Calculated properties

We ran HSE06 on magnesium metavanadate (MgV₂O₆) (C2/m, No. 12) (under an applied pressure of 8 GPa) and found that its calculated band gap is 3.9 eV.

We ran PBEsol on ZnCdGe2As4 (I-4) and found that its calculated band gap is 0.0 eV.

When Cd2Y (Fd-3m) (on the lattice of Mg2Y) is calculated with HISS+SOC, the calculated band gap is 0.0 eV.

When Rb2PbAs2 (Ibam) is calculated with DD-r2SCANH, the calculated band gap is 1.5 eV.

When Zr₄O (Pm3̄m, No. 221) is calculated with sX-LDA, the calculated band gap is 0.0 eV.

When InPbI₂Br (Cm, No. 8) is calculated with optB88-vdW, the calculated band gap is 1.7 eV.

When TiSi₂C₃ (P3m1, No. 156) is calculated with TASK, the calculated band gap is 1.4 eV.

When TiAl (Pnma) is calculated with rSCAN, the calculated band gap is 0.0 eV. Experiment gives TiAl (P4/mmm) a band gap of 0 eV (metallic, no gap).